Computed values

[PBE0-D3(BJ) on r2SCAN+rVV10 geometries] organosilicate glass (SiCOH) with CH2 as a quarter of its bridges (modelled as Si32C16O48H32), one Ne atom, at one cell's bottleneck, in a ring of 8 Si, 2 C and 6 O atoms, centred 2.15 Å from the nearest atom of the undisturbed glass, closest contact Ne to H 2.24 Å (remark: not checked against measurements; the glass is a bond-switching model): permeation barrier (highest point on the lowest-barrier path through the glass, relative to the free gas) = 0.43 eV, diffusion activation energy ED (maximum along the most favourable pathway through the glass, measured from the most stable site) = 0.50 eV
[RPBE//rev-vdW-DF2] CH3CH(CH3)NCH2 adsorbed on Al/Co-terminated CoAl(110) (remark: the same calculation in rev-vdW-DF2 missed its lab check): binding energy to the surface (negative if bound) = -0.81 eV, energy of formation from CH4(g), NH3(g) and H2(g) = 3.93 eV
[hybrid DFT (HSE06)] corundum-type gallium oxide, Ag substituting for Ga (Ag_Ga) (remark: less sure for a partly filled d or f shell; the host's gap may be too narrow): (2+/+) level relative to the valence band maximum = 0.88 eV, (2+/+) level's depth below the conduction band minimum = 3.76 eV, (+/0) level relative to the valence band maximum = 1.24 eV, (+/0) level's depth below the conduction band minimum = 3.40 eV, (0/-) level relative to the valence band maximum = 2.40 eV, (0/-) level's depth below the conduction band minimum = 2.23 eV
[LAK ΔSCF on r2SCAN geometries] InGaZnO4 quenched into the amorphous state at 270 K ps⁻¹, O atom (neighbours Ga at 1.82 Å (which has 4 O), In at 2.02 Å (5 O), Zn at 2.05 Å (4 O); 2.55 Å from the defect) at interstitial H (charge -1; as H on metal; nearest metals Zn at 1.7 Å, In at 2.0 Å, Zn at 2.1 Å, Ga at 2.7 Å and Ga at 3.4 Å) (remark: not checked against measurements; a learned potential made the glass; usually not the lowest form at this charge; without the cell's charged background, about 0.2 eV higher per unit of positive charge): O 1s core-level binding energy shift relative to the O average in the defect-free film = -0.08 eV
[PBE0-D3(BJ)/SMD//B3LYP-D4] transformation of H3PO4 plus InCl2(NH2)(H2O) into NH3 plus P(O)(OH)2(OInCl2(H2O)) under aqueous conditions, 1 M in pure H2O, no dissociation, no explicit solvent waters (remark: checked against only a few measurements): reaction free energy at 25 °C = 4.7 kJ/mol
[LDA on rescaled PBEsol geometries] nickel monoaluminide (NiAl) (Pm-3m), (501)-oriented surface, miscut from aluminum-terminated (100), not reconstructed, energetically preferred edge in PBEsol at the middle of the chemical potential range, most undercoordinated atom Al with 8 neighbors, 0.5 Al atoms per period short of the bulk-plus-terrace count (remark: not checked against measurements): WF = 4.3 eV [expt.: NiAl (CsCl structure (B2), Pm-3m): work function = 4.81 eV ((110) face, photoemission low-energy cutoff)]
[r2SCAN+rVV10] Al0.67Sc0.33N (wurtzite), Zn content 8.33% and Si content 8.33% of cation sites, fully relaxed, single Al24Sc16Si4Zn4N48 SQS, single domain: clamped-ion contribution to the piezoelectric constant e33 = -0.59 C m⁻², e33 (internal-strain contribution) = 3.10 C m⁻², clamped-ion elastic modulus C33 = 373 GPa
[r2SCAN with HSE06 band edges] zinc blende GeSi (F-43m), Ba substituting for Ge (Ba_Ge) (remark: not converged with the cell's size): (0/-) level relative to the valence band maximum = 0.54 eV, (0/-) level's depth below the conduction band minimum = 0.55 eV
[DFT (r2SCAN)] amorphous In-Ga-Zn oxide (In:Ga:Zn = 1:1:2), Zn atom (bonded to 5 O at 1.93 to 2.24 Å), defect-free, quenched sample 4 (remark: such values missed their lab check; a learned potential made the glass): electric quadrupole interaction constant C_Q(⁶⁷Zn) = 34.5 MHz, electric field gradient asymmetry parameter = 0.51
[ωB97X-D3(BJ)] gaseous RhMe(CO)⁺, doublet, cation of: carbonyl(methyl)rhodium: min. Rh-C distance (centre to ligand) = 1.882 Å, center-to-ligand d_max(Rh–C) = 1.990 Å, C–Rh–C angle = 90 °
[RPBE//rev-vdW-DF2] surface dissociation step TiH(NH2)Cl* + * → TiH(NH2)* + Cl* on N/Ti-terminated TiN(100): energy barrier for the surface reaction from the adsorbed initial state = 1.28 eV
[DFT-PBEsol] molybdenum (Mo) (Im-3m), uniaxial deformation normal to the (100) planes, Poisson effect suppressed (remark: not checked against measurements; in r2SCAN an instability sets in before the peak): theoretical strength σth without Poisson contraction (uniaxial strain, first Cauchy stress peak) = 46.5 GPa, ε_eng at peak tensile stress = 24 %